DFT results

With r2SCAN+D4, we obtain for a neutral Ga-on-In antisite in InGaTe3 in P1 (30-atom cell) a calculated widest gap near the Fermi level of 0.674 eV and a calculated gap between filled and empty levels of 0.674 eV.

With DFT-r2SCAN, we obtain for Cr substituting for Cu in RaCuB2O5 in C2 (1 in 6) a calculated widest gap near the Fermi level of 1.728 eV and a calculated gap between filled and empty levels of 0.192 eV.

With sX-LDA, we obtain for MnTiVSe4 (manganese titanium vanadium selenide) in No. 1 a calculated widest gap near the Fermi level of 0.844 eV, a calculated gap between filled and empty levels of 0.844 eV and a largest spin moment on one atom of 4.664 μB.

Calculations on neutral V_O in hafnium germanate in No. 141 (36-atom supercell) with DFT-PBEsol yield a calculated widest gap near the Fermi level of 2.917 eV and a calculated gap between filled and empty levels of 2.917 eV.

Calculations on Zr substituting for Ni in wolframite-type NiMoO4 in P2/c (1 in 4) with M06-SX (remark: not the ground state; doubtful) yield a calculated widest gap near the Fermi level of 1.808 eV, a net spin moment of the cell of 4 μB and a largest spin moment on one atom of 1.742 μB. As measured, undoped NiMoO4 (P2/c) has a band gap of 1.7 eV (polycrystal, 295 K, optical reflectance edge).

With GW (G0W0 from PBEsol), we obtain for a neutral Hg vacancy in Ba2HgPSb in P-1 (30-atom cell) a calculated widest gap near the Fermi level of 0.906 eV and a calculated gap between filled and empty levels of 0.906 eV.

Calculations on neutral V_Te (site 2 of 2) in ordered CdSe0.5Te0.5 in No. 8 (32-atom supercell) with DFT (LDA) yield a calculated widest gap near the Fermi level of 0.690 eV and a calculated gap between filled and empty levels of 0.690 eV.

With TM, we obtain for a neutral P vacancy (next to 4 In) in In5AlP2As4 in Cm (36-atom cell) a calculated widest gap near the Fermi level of 0.207 eV and a calculated gap between filled and empty levels of 0.000 eV.

Calculations on Na_Al in tetracalcium trialuminate in No. 217 (1 in every 12 substituted) with DFT-HSE06 yield a calculated widest gap near the Fermi level of 3.756 eV, a calculated gap between filled and empty levels of 1.184 eV, a net spin moment of the cell of 2 μB and a largest spin moment on one atom of 0.421 μB.

With HISS, we obtain for Hg_Cd (site 1 of 2) in MgCd2Zn3O6 (magnesium cadmium zinc oxide) in No. 6 (1 in every 4 substituted) a calculated widest gap near the Fermi level of 2.290 eV and a calculated gap between filled and empty levels of 2.290 eV.

Calculations on neutral O_i in RbHgTlCl6 (rubidium mercury thallium chloride) in No. 149 (27-atom supercell) with DD-PBE0 yield a calculated widest gap near the Fermi level of 4.429 eV and a calculated gap between filled and empty levels of 4.429 eV.

Calculations on neutral Ga_As (site 3 of 4) in InGa5P2As4 in No. 25 (24-atom supercell) with DFT-HSE06 yield a calculated widest gap near the Fermi level of 0.255 eV and a calculated gap between filled and empty levels of 0.000 eV.